DFT results

formula	symmetry	system	theory	result	experimental value
cotunnite-type SrH2	Pnma	-	r2SCAN+D4	unit-cell edge length a 6.305 Å; b-axis lattice constant 3.822 Å; c-axis lattice parameter 7.258 Å	a = 6.382, b = 3.874, c = 7.322 Å (powder X-ray diffraction, on the paper's own axes)
inverse spinel cobalt gallate	Imma	-	B3LYP	mean atomic volume 10.5 Å3/atom	-
TmPt$_{3}$	Pm-3m	-	optB88-vdW	unit-cell edge length a 4.092 Å	a = 4.042 Å (ordered Cu3Au type)
α-quartz germanium dioxide	P3$_{1}$21	-	optB86b-vdW	mean atomic volume 13.5 Å3/atom	volume 13.54 Å³/atom (298 K, diffraction)
wurtzite CdSe	P63mc	on the r2SCAN+rVV10 structure	HLE17	calculated band gap 1.56 eV	band gap 1.7 eV (bulk)
tetragonal CsPb$_{2}$Br$_{5}$	I4/mcm	-	HSE06	enthalpy of formation -1.27 eV per atom	-
CrF3	R-3c	-	HSE06	mean atomic volume 12.5 Å3/atom	-
magnetite (iron(II,III) oxide)	Fd-3m	-	vdW-DF2	elastic stiffness coefficient c$_{33}$ 209 GPa; elastic stiffness coefficient c$_{44}$ 59.4 GPa; elastic stiffness coefficient c$_{66}$ 59.4 GPa	C44 97.1 GPa (magnetite, single crystal, 298 K)
Tl2Ba2CaCu2O8	I4/mmm	-	HSEsol	mean atomic volume 14.4 Å3/atom	volume 14.52 Å³/atom (diffraction)
Nowotny–Juza lithium zinc nitride	-	-	PBE0	calculated minimum direct band gap 2.55 eV	band gap 1.98 eV (photoacoustic spectroscopy)
huntite-type gadolinium iron borate	-	-	PBE	enthalpy of formation -2.08 eV per atom	-
Y-123 (yttrium barium copper oxide)	-	-	r2SCAN	cohesive energy E$_{coh}$ 5.12 eV per atom	-
VAu$_{2}$	Cmcm	-	r2SCAN+rVV10	mean atomic volume 16.4 Å3/atom	volume 15.93 Å³/atom (diffraction)
eulytine (bismuth orthosilicate)	-	-	r2SCAN	static dielectric constant κ 15.4	static permittivity 13.7 (single crystal, dielectric measurement versus frequency)
Heusler Co2MnSi	Fm-3m	-	PBE	spin contribution to the Mn magnetic moment 2.90 μB	ordered moment 3.57 μB (Heusler, for Mn)
zinc-blende InAs	F-43m	-	vdW-DF-cx	enthalpy of formation -0.18 eV per atom	formation enthalpy -58.6 kJ/mol (298 K)
strontium azide (Sr(N$_{3}$)$_{2}$)	Fddd	-	r2SCAN	enthalpy of formation -0.23 eV per atom	formation enthalpy 8.8 kJ/mol, or 0.013 eV/atom (298 K)
cubic calcium titanate	Pm-3m	-	optB86b-vdW	mean atomic volume 11.5 Å3/atom	CaTiO3 (Pnma): volume 11.18 Å³/atom (diffraction)
L12 YbIn$_{3}$	-	-	r2SCAN	mean atomic volume 24.4 Å3/atom	volume 24.60 Å³/atom (diffraction)
B2 ScPt	Pm-3m	-	r2SCAN	unit-cell edge length a 3.286 Å	a = 3.268 Å (CsCl type)
beta-potassium hexafluoroaluminate	-	-	r2SCANh	unit-cell edge length a 13.239 Å; c-axis lattice parameter 8.555 Å	-
barium zinc fluoride (BaZnF$_{4}$)	Cmc2$_{1}$	-	r2SCAN+D3	unit-cell edge length a 4.209 Å; b-axis lattice constant 14.401 Å; c-axis lattice parameter 5.790 Å	a = 4.19, b = 14.518, c = 5.836 Å (50 K, diffraction, on the paper's own axes)
Heusler Pd$_{2}$ZrAl	-	single point on the r2SCAN geometry	RPA	cohesive energy E$_{coh}$ 4.91 eV per atom	-
orthorhombic lanthanum gallate	Pnma	-	vdW-DF2	elastic stiffness coefficient c$_{33}$ 247 GPa; elastic stiffness coefficient c$_{44}$ 79.6 GPa; elastic stiffness coefficient c$_{66}$ 90.2 GPa	-
MgO	Fm-3m	-	LAK	orientation-averaged shear modulus G 137 GPa; isotropic Young's modulus 326 GPa; orientation-averaged Poisson's ratio 0.184; elastic stiffness coefficient c$_{11}$ 317 GPa; elastic stiffness coefficient c$_{12}$ 99.2 GPa; elastic stiffness coefficient c$_{13}$ 99.2 GPa	shear modulus 131 GPa, Young's modulus 300 GPa (cubic, polycrystal, 293 K), Poisson's ratio 0.18 (cubic), C11 289.2 GPa (single crystal, 298 K), C12 95.36 GPa
LiSrAl3N4	P-1	on the r2SCAN structure	G0W0@HSE06	calculated band gap 5.08 eV	optical gap 4.7 eV
Cs2Hg6S7	P42nm	-	r2SCANh	calculated minimum direct band gap 1.45 eV	band gap 1.63 eV (single crystal, direct, undoped)
iridium disulfide (IrS$_{2}$)	Pnma	-	OFR2	enthalpy of formation -0.49 eV per atom	formation enthalpy -133.1 kJ/mol (orthorhombic, 298 K)
O3-lithium cobalt oxide	-	-	PBE+D3	incompressibility 158 GPa	bulk modulus 149 GPa
hexagonal P4O10	R3c	-	HSE06	enthalpy of formation -2.03 eV per atom	formation enthalpy -2984 kJ/mol (hexagonal, 298 K)
Cs2MgGe3Se8	P212121	-	r2SCAN0	unit-cell edge length a 7.722 Å; b-axis lattice constant 13.253 Å; c-axis lattice parameter 17.834 Å	a = 7.663, b = 12.724, c = 17.772 Å (293 K, diffraction, on the paper's own axes)
NaInO2	R-3m	on the r2SCAN structure	PBE0	calculated minimum direct band gap 4.38 eV	band gap 3.9 eV (powder)